Calculated properties

Co (Fm-3m) by r²SCAN -> elastic stiffness c12 169.9 GPa, elastic stiffness c44 160.6 GPa, largest on-site spin moment 1.907 Bohr magnetons, polycrystalline Poisson's ratio ν (Hill average) 0.284, longitudinal wave velocity of the polycrystalline aggregate 6.190 km/s, transverse sound velocity v_t of the polycrystalline aggregate 3.402 km/s; vs experiment: C12 160 GPa (298 K), C44 92 GPa (298 K), Poisson's ratio 0.337 (β (fcc), 298 K); Co (cubic close-packed (fcc), nanocrystalline, Fm-3m): ordered moment 1.8 μB (film, 21.6 nm, for Co, 300 K, SQUID magnetometry); Co (hcp, P63/mmc): longitudinal speed of sound 5798 m/s (polycrystal), transverse speed of sound 3037 m/s (polycrystal)
bcc iron (No. 229) by GGA-PBEsol -> elastic stiffness c12 171.8 GPa, elastic stiffness c44 124.8 GPa, largest on-site spin moment 2.111 Bohr magnetons, polycrystalline Poisson's ratio ν (Hill average) 0.301, longitudinal wave velocity of the polycrystalline aggregate 6.474 km/s, transverse sound velocity v_t of the polycrystalline aggregate 3.457 km/s; vs experiment: C12 140 GPa (α, 298 K), C44 116.4 GPa (α, single crystal), ordered moment 2.2 μB (for Fe, polarized neutron diffraction), Poisson's ratio 0.29 (Armco iron), longitudinal speed of sound 5920 m/s (acoustic wave velocities), transverse speed of sound 3240 m/s (293 K)